Simulation summary

RPBE run on ZnSiCS (P3m1), on the lattice of CdSiCS finished: computed smallest direct gap = 0.450 eV
MACE-MPA-0 (machine-learned potential) run on ordered Sr0.5Ca0.5RuO3 (No. 123) finished: softest optical mode frequency at q = 0 (negative if unstable) = -107.8 cm-1
PET-OMAD-S+D3(BJ) (machine-learned potential) run on ordered In0.5Ga0.5S (No. 187) finished: heat of formation = -0.64 eV atom⁻¹
Tersoff (force field) run on wurtzite SiGe (P63mc), -2.25% uniaxial strain along [1-100], other dimensions held (remark: without LO-TO splitting) finished: highest optical phonon frequency at Γ = 466 cm-1; vs experiment: Si0.5Ge0.5 (diamond-type random alloy, Fd-3m): highest zone-centre phonon 490 cm⁻¹ (film, 300 K, Raman scattering)
DFT (PBE) run on manganese(II) bromide, free-standing 2D crystal, biaxially strained in plane by +1.5% finished: softest optical mode frequency at q = 0 (negative if unstable) = 76.98 cm-1
EAM (force field) run on Co4Cu3Al7 (No. 156), uniaxial strain ε = +0.8% along [11-20] (remark: doubtful: it relaxed to a cell whose proportions differ from the given one's by over 8%) finished: strain energy per atom = 0.236 meV per atom, uniaxial stress (tension positive) = 0.672 GPa
rVV10 run on Au (Im-3m) finished: volume per atom = 18.5 Å3/atom; vs experiment: Au (Fm-3m): volume 16.96 Å³/atom (diffraction)
DFT (PBE) run on Sr2TiIrO6 (No. 127) finished: energy relative to the I4/m ordering = 11.40 meV per atom
DFT (PBE) run on ordered Hf0.75Ti0.25Se2, free-standing 2D crystal, uniaxially strained in-plane by +1%, normal to a shortest lattice vector finished: computed smallest direct gap = 0.247 eV
LAK run on MnWSb2 (No. 164), cell parameters taken from VWSb2 (remark: doubtful) finished: DOS spin polarization near EF = 15.48 %
MACE-MPA-0 (machine-learned potential) run on YScBN3 (Pm) (remark: doubtful: it relaxed to a cell whose proportions differ from the given one's by over 8%; without LO-TO splitting) finished: highest optical phonon frequency at Γ = 1184 cm-1
DFT (PBEsol) run on ruthenium diboride (No. 59) (remark: without LO-TO splitting) finished: highest optical phonon frequency at Γ = 836 cm-1
PET-MAD-S 1.6 (machine-learned potential) run on LiLu4AlSe8 (No. 216), (110) biaxial strain, ε = +1.2% finished: strain energy per atom = 2.145 meV per atom, ⟨σ∥⟩ (tension positive) = 1.127 GPa
PBE+D3(BJ) run on ordered Hf0.5Zr0.5SSe (No. 6), uniaxial strain ε = +0.8% along [010] finished: maximum distance from Zr to its first-shell neighbors = 2.694 Å, average strain perpendicular to the loading direction = -0.146 %
r2SCAN meta-GGA run on AlN (F-43m), +2% biaxial strain in the (111) plane finished: computed energy gap = 3.76 eV; vs experiment: unstrained AlN (zincblende, F-43m): band gap 5.4 eV (indirect)
PBE0 run on SiGe5N8 (I-4), -0.75% biaxial strain in the (001) plane finished: computed energy gap = 4.48 eV
MACE-MPA-0 (machine-learned potential) run on Cu3PTe4 (No. 121) finished: modulus of rigidity (Hill average) = 16.14 GPa, isotropic Young's modulus in the Voigt–Reuss–Hill (VRH) scheme = 43.55 GPa, elastic constant C11 = 64.11 GPa, elastic constant C12 = 39.83 GPa, elastic constant C13 = 39.95 GPa, elastic constant C33 = 66.07 GPa
r2SCAN meta-GGA run on Li2GeMoSe6 (No. 148) finished: volume per atom = 20.6 Å3/atom
DFT (PBEsol) run on HfZr2SiO8 (No. 10) finished: average Zr-site bond length (6 nearest neighbors) = 2.085 Å
DFT-LDA run on Zr2AgIn (No. 99) finished: volume per atom = 20.1 Å3/atom
DFT-LDA run on NbTiSi2 (No. 65) (remark: doubtful) finished: mean carrier speed at the Fermi energy = 4.183 10⁵ m/s
DFT-LDA run on Fe2PI (No. 166) finished: net spin moment = 0.39 μB per atom
PBE+D3(BJ) run on WMoS2Se2 (Pm), +2% biaxial strain in the (001) plane finished: maximum distance from S to its first-shell neighbors = 2.422 Å, relative change in the (001) interplanar spacing = -0.710 %
rigid-ion Morse (force field) run on α-quartz germanium dioxide finished: K0 = 10 GPa; vs experiment: bulk modulus 39.1 GPa (quartz structure, isothermal, neutron diffraction compression)
DFT (PBE) run on Ga5AlP6 (No. 8) (remark: doubtful) finished: me* = 0.35 m_e
DFT (PBE) run on AuIn2 (No. 225), (001) biaxial strain, ε = -0.5% finished: electronic DOS in a window of about ±0.2 eV centered on the Fermi energy = 0.352 states/eV per atom, mean carrier speed at the Fermi energy = 11.40 10⁵ m/s, strain energy per atom = 0.257 meV per atom, ⟨σ∥⟩ (tension positive) = -0.372 GPa
RPBE run on ordered Mg0.5Cd0.5Sn0.5Ge0.5O3 (No. 146), uniaxial strain ε = -1% along [1-100] finished: me* = 0.24 m_e
DFT (PBE) run on GaAlAsSb (P3m1), +1.6% uniaxial strain along [0001], other dimensions held (remark: without LO-TO splitting) finished: highest optical phonon frequency at Γ = 306 cm-1
WC run on CaSn (No. 63), +2% [001] uniaxial strain, lateral dimensions fixed finished: electronic DOS in a window of about ±0.2 eV centered on the Fermi energy = 0.493 states/eV per atom, strain energy per atom = 2.963 meV per atom, uniaxial stress (tension positive) = 1.483 GPa
PBE+U run on Gd2W3Si4 (No. 14) finished: volume per atom = 17.1 Å3/atom
MACE-MPA-0 (machine-learned potential) run on LaBiAl2O6 (No. 121), at 1.5 GPa finished: volume per atom = 11.1 Å3/atom
DFT (PBEsol) run on MnPtNi6 (No. 225), (111) biaxial strain, ε∥ = +2.4%, ε⊥ = 0 finished: average nearest-neighbour interatomic distance = 2.540 Å, smallest first-neighbour distance of platinum = 2.540 Å, maximum distance from Pt to its first-shell neighbors = 2.580 Å